Calculations on SrLa2HfO6 (space group R-3) with DFT (LDA) yield a directional harmonic mean hole mass ⟨1/mh*⟩⁻¹ of 1.706 m₀. As measured, unstrained Cu2CdGeSe4 (tetragonal stannite, I-42m) has a band gap of 1.2 eV (single crystal, 300 K, optical absorption). With DFT (r2SCAN), we obtain for tetragonal Cu2CdGeSe4 (-2.4% axial strain in the [110] direction) (remark: doubtful: the gap is so narrow that the bands may be crossed or inverted) a calculated band gap of 0.1 eV. Calculations on Ti2GaAl3 (space group R-3m) with DFT (PBEsol) yield a softest optical mode frequency at q = 0 (negative if unstable) of 74.01 cm⁻¹. Calculations on C6H12Se2 (space group P-1) (at p = 1 GPa) with M08-HX yield a calculated band gap of 5.1 eV. As measured, Cd0.75Hg0.25Te (alloy, F-43m) has an optical gap of 1.15 eV (film, electrodeposited as x = 0.72, annealed at 300 C with Hg loss, optical absorption). With DFT (r2SCAN), we obtain for Cd3HgTe4 (space group Fmm2) (+1.5% uniaxial strain along [110], other dimensions held) a calculated band gap of 0.6 eV. With PET-OMat-S (machine-learned potential), we obtain for Ni3Pt2Ga (space group Cmmm) a mean atomic volume of 13 A^3/atom. With DFT (PBEsol), we obtain for β-MoSi2 (-3% axial strain in the [0001] direction) a strain-induced change in total energy of 15.24 meV per atom and a stress along the uniaxial loading direction (positive for tension) of -12.57 GPa. Experiment gives ScAuSn (F-43m) a volume of 22.04 Å³/atom (diffraction). With DFT (PBEsol), we obtain for ScAuSn (space group P-62m) a mean atomic volume of 21 A^3/atom. Calculations on V3Cr4 (space group R-3) with BEEF-vdW yield a mean atomic volume of 12 A^3/atom. Calculations on Tl2S (space group P-3m1) (on the lattice of Tl2Se) with DFT (LDA) (remark: doubtful: it relaxed to a cell whose proportions differ from the given one's by over 8%) yield a c33 of 20.02 GPa, a c44 of 19.00 GPa, a Poisson's ratio (Voigt–Reuss–Hill average) of 0.263, a speed of sound (longitudinal, polycrystalline) of 2.090 km/s, a polycrystalline transverse sound velocity of 1.186 km/s and an elastic Debye temperature θD of 127.1 K. With DFT (r2SCAN), we obtain for LaMnIn5 (space group P4/mmm) (biaxially strained by -0.5% in the (100) plane) (remark: doubtful) a mean atomic volume of 25 A^3/atom. Calculations on Mn2Hg2S3Te (space group Pmmm) with DFT (LDA) (remark: not the ground state) yield a net magnetic moment μ of 1.2 μ_B/atom.